First-principles data

crystal	symmetry	system	theory	remark	calculated band gap [eV]	lab value
Ga5 P2 Sb3	Imm2, orthorhombic	(100) surface plane, 6.2 Å thick film	PBEsol	doubtful: the gap is so narrow that the bands may be crossed or inverted	0.07	GaP0.40Sb0.60 (alloy, zinc blende, F-43m): band gap 1.04 eV (film, 300 K, spectroscopic ellipsometry)